Simulation summary

ZnCdTe2 [P4/mmm]
functional: PBE+D3(BJ)
remark: doubtful: it includes the strain energy of another functional's geometry
energy relative to the composition-weighted average of CdTe and ZnTe in their Fm-3m forms: 35.05 meV atom⁻¹

SnPb2CGe2 [C2]
functional: LDA
density of states N(E) averaged over approximately E_F ± 0.4 eV: 0.251 states/eV per atom

ZrO2 [P42/nmc]
functional: PBEsol
lattice constant a: 3.585 Å
unit-cell edge length c: 5.178 Å
calculated density: 6.149 g/cm³
mean nearest-neighbour (NN) spacing: 2.074 Å
average distance between Zr and its 4 nearest neighbours: 2.074 Å
experiment: a = 5.11 Å (tetragonal, face-centred fluorite-type cell), density = 6.1 g/cm³ (tetragonal, high-temperature form)

YTaO4 [P21]
functional: r2SCAN+D3(BJ)-ATM
formation energy: -3.51 eV/atom
experiment: YTaO4 (M' monoclinic, P2/c): formation enthalpy = -2067 kJ/mol (powder, 298 K, oxide melt solution calorimetry with literature oxide enthalpies)

HfCoNiSi2 (100) [I-4m2], 7.5 Å film
functional: PBE
workfunction: 4.43 eV

GeBi2Te4 [R3m], nanosheet, 2 layers
functional: rev-vdW-DF2
remark: doubtful
workfunction: 5.44 eV

AlB3P4, nanosheet
functional: PET-OMat-S+D3(BJ) (machine-learned potential)
average in-plane Young's modulus Y_2D: 93.72 N/m

Zr3Se4S2, nanosheet
functional: PET-OMAD-S (machine-learned potential)
formation energy: -1.41 eV/atom

SnC2Si9 [P3]
functional: PBE
mean atomic volume: 17.4 Å^3/atom

Hf2RuNi [Fm-3m]
functional: SevenNet-l3i5 (machine-learned potential)
formation energy: -0.60 eV/atom

orthorhombic MgGeN2 [Pna21], neutral Ge interstitial, 32-atom cell, from the pure elements
functional: r2SCAN+D3(BJ)-ATM
remark: doubtful: it includes the strain energy of another functional's geometry
formation energy E_f: 7.30 eV

ScNbAlGaSb2 [Cm]
functional: r2SCAN
density of states N(E) averaged over approximately E_F ± 0.4 eV: 0.357 states/eV per atom